Computed values

Task: estimate the r2SCAN+rVV10 result for monoclinic CoGe (C2/m) (remark: doubtful: it includes the strain energy of another functional's geometry).
Answer: E_f -0.11 eV per atom

Q: What does MS0 give for Mn3C2 (No. 167) (remark: doubtful: it includes the strain energy of another functional's geometry)?
A: The E_f is 0.06 eV per atom.

Q: What does SevenNet-0 (machine-learned potential) give for RhSb3S8 (No. 166) (remark: doubtful: it includes the strain energy of another functional's geometry)?
A: The E_f is -0.19 eV per atom.

Q: What does r2SCAN give for Sc2CoSi2 (No. 12)?
A: The E_f is -0.83 eV per atom.

Task: estimate the HSE06 result for Ta2RuNiSn2 (I-42d).
Answer: E_f -0.36 eV per atom

Q: What does TM give for alpha-TeO2 (P41212) (remark: doubtful: it includes the strain energy of another functional's geometry)?
A: The E_f is -1.15 eV per atom.
In experiments on it, the formation enthalpy is -77.1 kcal/mol (298 K).

Q: What does r2SCAN give for HfTi2Mo9 (No. 71)?
A: The E_f is -0.11 eV per atom.

Task: estimate the PBEsol result for Mg2ScPd (No. 216).
Answer: E_f -0.39 eV per atom

Task: estimate the r2SCAN-L result for Sc3Se2S2 (C2/m) (remark: doubtful: it includes the strain energy of another functional's geometry).
Answer: E_f -2.02 eV per atom

Task: estimate the PBEsol result for B7N5P2 (R3m).
Answer: E_f -0.65 eV per atom

Q: What does WC give for KFeS3 (No. 166) (remark: doubtful: it includes the strain energy of another functional's geometry)?
A: The E_f is -0.59 eV per atom.

Q: What does r2SCAN+rVV10 give for La4YSe5 (No. 139)?
A: The E_f is -2.22 eV per atom.

Q: What does HSE06 give for AgCu2Sn4 (No. 166) (remark: doubtful: it includes the strain energy of another functional's geometry)?
A: The E_f is 0.04 eV per atom.

Q: What does r2SCAN+rVV10 give for Ni3Se4O10Cl2 (C2/m) (remark: not the ground state)?
A: The E_f is -0.98 eV per atom.

Task: estimate the PBEsol result for Ta2Nb2As7P (No. 1).
Answer: E_f -0.58 eV per atom

Q: What does r2SCAN give for Sc2GeO5 (No. 141)?
A: The E_f is -3.09 eV per atom.

Task: estimate the rVV10 result for a free-standing 2D crystal of ZrSHBr (No. 160) (1L).
Answer: E_f -1.30 eV per atom

Task: estimate the N12 result for Os5Ru4As6 (No. 146) (remark: doubtful: it includes the strain energy of another functional's geometry).
Answer: E_f 0.09 eV per atom

Q: What does r2SCAN+SOC give for Zr5NbC6 (No. 12) (remark: doubtful: it includes the strain energy of another functional's geometry)?
A: The E_f is -1.02 eV per atom.

Q: What does PET-OMAD-S (machine-learned potential) give for In3Ga2AlN3As3 (No. 8)?
A: The E_f is -0.14 eV per atom.

Task: estimate the r2SCAN+D3(BJ) result for a free-standing 2D crystal of HfZr3S8 (No. 10) (1L).
Answer: E_f -1.80 eV per atom

Task: estimate the PET-OMAD-S+D3(BJ) (machine-learned potential) result for In2AlGa3Te5Se (No. 8).
Answer: E_f -0.28 eV per atom

Task: estimate the WC result for PtAu15 (No. 187) (remark: doubtful: it includes the strain energy of another functional's geometry).
Answer: E_f 0.02 eV per atom

Q: What does PET-MAD-S 1.6 (machine-learned potential) give for Ti4Mo3 (No. 8)?
A: The E_f is -0.12 eV per atom.

Task: estimate the r2SCAN result for HfTi2Ge2 (No. 127).
Answer: E_f -0.70 eV per atom

Q: What does PBEsol give for Pt2Al (No. 62)?
A: The E_f is -0.86 eV per atom.
Experiment gives Pt2Al (Pmma) a formation enthalpy of -264 kJ/mol (quoted from the de Boer 1988 and Pretorius 1991 compilations).

Task: estimate the r2SCAN+D3(BJ) result for Sc2In3 (No. 83).
Answer: E_f -0.52 eV per atom

Q: What does LAK give for Al2NP (No. 160) (remark: doubtful: it includes the strain energy of another functional's geometry)?
A: The E_f is -0.78 eV per atom.

Task: estimate the PBEsol result for Au3Sn4 (No. 12).
Answer: E_f -0.19 eV per atom

Q: What does MS-PBEl give for RhSn4 (No. 68) (remark: doubtful: it includes the strain energy of another functional's geometry)?
A: The E_f is -0.32 eV per atom.

Task: estimate the r2SCAN+rVV10 result for W2VReS8 (No. 44) (remark: doubtful: it includes the strain energy of another functional's geometry).
Answer: E_f -0.99 eV per atom

Q: What does PBEsol give for Sc5Ag4Al (No. 123)?
A: The E_f is -0.34 eV per atom.